DFT results

Within EAM (force field), PdAu (P2/m) is found to have an atomic volume of 15.8 Å³/atom.
Within PET-MAD-S 1.6 (machine-learned potential), Sn2Ge4SeSTe4 (Pm) is found to have an atomic volume of 27.9 Å³/atom.
Within PET-OMAD-S (machine-learned potential), K$_{2}$AlInTe$_{4}$ (#121) is found to have an atomic volume of 32.2 Å³/atom.
CuAg$_{3}$Cl$_{4}$ (#215) was studied in GFN1-xTB (tight binding), where its atomic volume equals 25.6 Å³/atom.
As measured, CdTe (F-43m) has a volume of 34.01 Å³/atom (diffraction). Within PET-MAD-S 1.6+D3(BJ) (machine-learned potential), cadmium telluride is found to have an atomic volume of 34.5 Å³/atom.
Al$_{4}$P$_{2}$AsSb (#25) was studied in PET-OMat-S (machine-learned potential), where its atomic volume equals 23.6 Å³/atom.
Hf$_{4}$CN$_{2}$ (#139) was studied in PET-OMat-S (machine-learned potential), where its atomic volume equals 13.6 Å³/atom.
Within DFT-PBEsol, MnFeNiPt$_{5}$ (#71) is found to have an atomic volume of 13.9 Å³/atom.
Experimentally, ZnO (P63mc) has a volume of 11.90 Å³/atom (293 K, diffraction). Within DFT-PBEsol, body-centered tetragonal zinc oxide is found to have an atomic volume of 12.4 Å³/atom.
K2BiSbO6 (R3) was studied in DFT (LDA), where its atomic volume equals 15.8 Å³/atom.
SnPbO2 (P4mm) was studied in DFT (LDA), where its atomic volume equals 17.6 Å³/atom.
Sn$_{2}$ZrTiO$_{6}$ (#107) was studied in MACE-MPA-0 (machine-learned potential) (remark: doubtful: it relaxed to a cell whose proportions differ from the given one's by over 8%), where its atomic volume equals 15.2 Å³/atom.
Within PET-OMat-S (machine-learned potential), NiZnSn$_{2}$ (#164) is found to have an atomic volume of 19.7 Å³/atom.
Within SevenNet-0 (machine-learned potential), In$_{2}$GaPAs$_{2}$ (#156) is found to have an atomic volume of 26.6 Å³/atom.
Within DFT-r2SCAN, Sc$_{2}$In$_{2}$AlN$_{5}$ (#12) is found to have an atomic volume of 11.4 Å³/atom.
Experimentally, ScAg (Pm-3m) has a volume of 19.86 Å³/atom (diffraction). Within DFT-PBE, B2 ScAg is found to have an atomic volume of 20.3 Å³/atom.